C2H18CdN2O12S2 in P-1 / rVV10 / lattice constant a: 6.946 Å / lattice constant b: 7.255 Å / lattice constant c: 7.406 Å / density: 2.174 g/cm³ / mean distance to the nearest neighbour: 1.195 Å / shortest distance from Cd to its first shell of neighbours: 2.313 Å [experiment: a = 6.911, b = 7.306, c = 7.363 Å (single crystal, 293 K, single-crystal X-ray diffraction, on the paper's own axes)]
Ta8Nb2Pd in C2/m, +0.8% uniaxial strain along [010] / DFT (r2SCAN) / lattice constant a: 16.60 Å / lattice constant b: 3.344 Å / lattice constant c: 7.299 Å / density: 14.78 g/cm³ / mean distance to the nearest neighbour: 2.837 Å / shortest distance from Nb to its first shell of neighbours: 2.840 Å
Nb2V2PdIn in Cmm2 / DFT (r2SCAN) / lattice constant a: 3.368 Å / lattice constant b: 13.72 Å / lattice constant c: 8.492 Å / density: 8.613 g/cm³ / mean distance to the nearest neighbour: 2.655 Å / shortest distance from Pd to its first shell of neighbours: 2.674 Å
Sr4Au6AlGa in Fmm2 / DFT (r2SCAN) / lattice constant a: 8.152 Å / lattice constant b: 9.250 Å / lattice constant c: 16.14 Å / density: 8.888 g/cm³ / mean distance to the nearest neighbour: 2.829 Å
Fe3Co in Immm, +1.5% biaxial strain in the (010) plane / DFT (r2SCAN) / lattice constant a: 2.875 Å / lattice constant b: 3.970 Å / lattice constant c: 8.208 Å / density: 8.028 g/cm³ / mean distance to the nearest neighbour: 2.452 Å / shortest distance from Fe to its first shell of neighbours: 2.451 Å
Sr2YCo3O8 (strontium yttrium cobalt oxide) in I4/mcm / PBE+U / lattice constant a: 5.460 Å / lattice constant c: 23.19 Å
Sr2MnMoO6 (strontium manganese molybdenum oxide) in I4/m / DFT (PBEsol) (remark: doubtful) / lattice constant a: 5.469 Å / lattice constant c: 7.757 Å / density: 6.042 g/cm³ / mean distance to the nearest neighbour: 2.072 Å [experiment: Sr2MnMoO6 ((NH4)3FeF6 type, Fm-3m): density 5.516 g/cm³ (X-ray density)]
orthorhombic MgSiN2, at a pressure of 6 GPa / hybrid DFT (HSE06) / lattice constant a: 5.208 Å / lattice constant b: 6.393 Å / lattice constant c: 4.922 Å / density: 3.259 g/cm³ / mean distance to the nearest neighbour: 1.805 Å / shortest distance from Mg to its first shell of neighbours: 2.043 Å [experiment: MgSiN2 (Pna21): a = 5.272, b = 6.473, c = 4.986 Å (300 K, time-of-flight neutron powder diffraction, on the paper's own axes); MgSiN2 (Pna21) at ambient pressure: density 3140 kg/m³, or 3.14 g/cm³ (ceramic, 300 K)]
Sn3Si4C2Ge5 in R3m / DFT (r2SCAN) / lattice constant a: 3.873 Å / lattice constant c: 67.41 Å / density: 4.868 g/cm³ / mean distance to the nearest neighbour: 2.283 Å
InMnVF6 (indium manganese vanadium fluoride) in P312, -2.4% [11-20] uniaxial strain / DFT (r2SCAN) / lattice constant a: 5.540 Å / lattice constant c: 5.754 Å / density: 3.712 g/cm³ / mean distance to the nearest neighbour: 2.050 Å / shortest distance from V to its first shell of neighbours: 1.930 Å / longest distance from V to its first shell of neighbours: 1.979 Å
Sr3Ga2As4 (strontium gallium arsenide) in C2/c / hybrid DFT (HSE06) / lattice constant a: 13.57 Å / lattice constant b: 10.53 Å / lattice constant c: 6.828 Å / density: 4.782 g/cm³ / mean distance to the nearest neighbour: 2.685 Å / β of the conventional cell: 90.21 ° [experiment: density 4.847 g/cm³ (single crystal, 200 K, calculated from X-ray cell)]
intermetallic CrNi5 in Cmmm / DFT (PBEsol) / lattice constant a: 3.469 Å / lattice constant b: 10.39 Å / lattice constant c: 3.483 Å / density: 9.134 g/cm³ / mean distance to the nearest neighbour: 2.434 Å
intermetallic TiNbW2Al12 in Pmmm, +0.5% [100] uniaxial strain / DFT (r2SCAN) / lattice constant a: 3.823 Å / lattice constant b: 7.605 Å / lattice constant c: 8.391 Å / density: 5.665 g/cm³ / mean distance to the nearest neighbour: 2.689 Å / shortest distance from Al to its first shell of neighbours: 2.674 Å
Fe3Pt2PdNi6 in Pmm2, at 5 GPa / DFT (PBEsol) / lattice constant a: 3.589 Å / lattice constant b: 3.623 Å / lattice constant c: 10.75 Å / density: 12.08 g/cm³ / mean distance to the nearest neighbour: 2.498 Å / shortest distance from Pt to its first shell of neighbours: 2.535 Å
Pb2RuTaO6 in P4/mmm / DFT (r2SCAN) / lattice constant a: 4.022 Å / lattice constant c: 8.021 Å / density: 10.14 g/cm³ / mean distance to the nearest neighbour: 2.128 Å / shortest distance from Pb to its first shell of neighbours: 2.669 Å / longest distance from Pb to its first shell of neighbours: 3.022 Å
C5H13Cl3N2Zn in P21, at a pressure of 2 GPa / HSE06+D3 / lattice constant a: 6.558 Å / lattice constant b: 7.818 Å / lattice constant c: 9.454 Å / density: 1.931 g/cm³ / mean distance to the nearest neighbour: 1.248 Å / shortest distance from N to its first shell of neighbours: 1.022 Å [experiment: C5H13Cl3N2Zn (P21): a = 7.038, b = 8.117, c = 9.754 Å (293 K, X-ray diffraction, on the paper's own axes)]
Sc4AsS4 in I4/m / DFT (r2SCAN) / lattice constant a: 8.363 Å / lattice constant c: 5.227 Å / density: 3.479 g/cm³ / mean distance to the nearest neighbour: 2.596 Å
intermetallic Ti4NiRh in P4/mmm, -3% isotropic strain within the (001) plane / DFT (r2SCAN) / lattice constant a: 2.938 Å / lattice constant c: 10.12 Å / density: 6.712 g/cm³ / mean distance to the nearest neighbour: 2.627 Å / shortest distance from Rh to its first shell of neighbours: 2.656 Å / longest distance from Rh to its first shell of neighbours: 2.656 Å
Sn4SO7 in R3 / hybrid DFT (HSE06) / lattice constant a: 7.561 Å / lattice constant c: 8.712 Å / density: 7.148 g/cm³ / mean distance to the nearest neighbour: 2.108 Å / shortest distance from S to its first shell of neighbours: 2.380 Å / longest distance from S to its first shell of neighbours: 2.380 Å
Cd2SnCuO4 (cadmium tin copper oxide) in Imm2 / r²SCAN+rVV10 / lattice constant a: 5.595 Å / lattice constant b: 5.809 Å / lattice constant c: 7.283 Å / density: 6.609 g/cm³ / mean distance to the nearest neighbour: 2.050 Å
C8H14O6S2 in P-1 / HSE06+D3 / lattice constant a: 6.303 Å / lattice constant b: 6.488 Å / lattice constant c: 7.610 Å / density: 1.637 g/cm³ / mean distance to the nearest neighbour: 1.153 Å [experiment: a = 6.221, b = 6.566, c = 7.685 Å (single crystal, 120 K, single-crystal X-ray diffraction, on the paper's own axes)]
intermetallic Cu4Ag2Al9 in C2 / DFT (r2SCAN) / lattice constant a: 4.714 Å / lattice constant b: 13.37 Å / lattice constant c: 6.994 Å / density: 5.385 g/cm³ / mean distance to the nearest neighbour: 2.588 Å / β of the conventional cell: 94.12 °
monoclinic benzene (C6H6) in P21/c / r²SCAN+D3(BJ) / lattice constant a: 5.543 Å / lattice constant b: 5.496 Å / lattice constant c: 7.710 Å / density: 1.181 g/cm³ / mean distance to the nearest neighbour: 1.083 Å / β of the conventional cell: 110.7 °
Mn3Pt in P-4m2 / DFT (PBEsol) / lattice constant a: 3.662 Å / lattice constant c: 3.752 Å / density: 11.88 g/cm³ / mean distance to the nearest neighbour: 2.571 Å / shortest distance from Pt to its first shell of neighbours: 2.571 Å / longest distance from Pt to its first shell of neighbours: 2.673 Å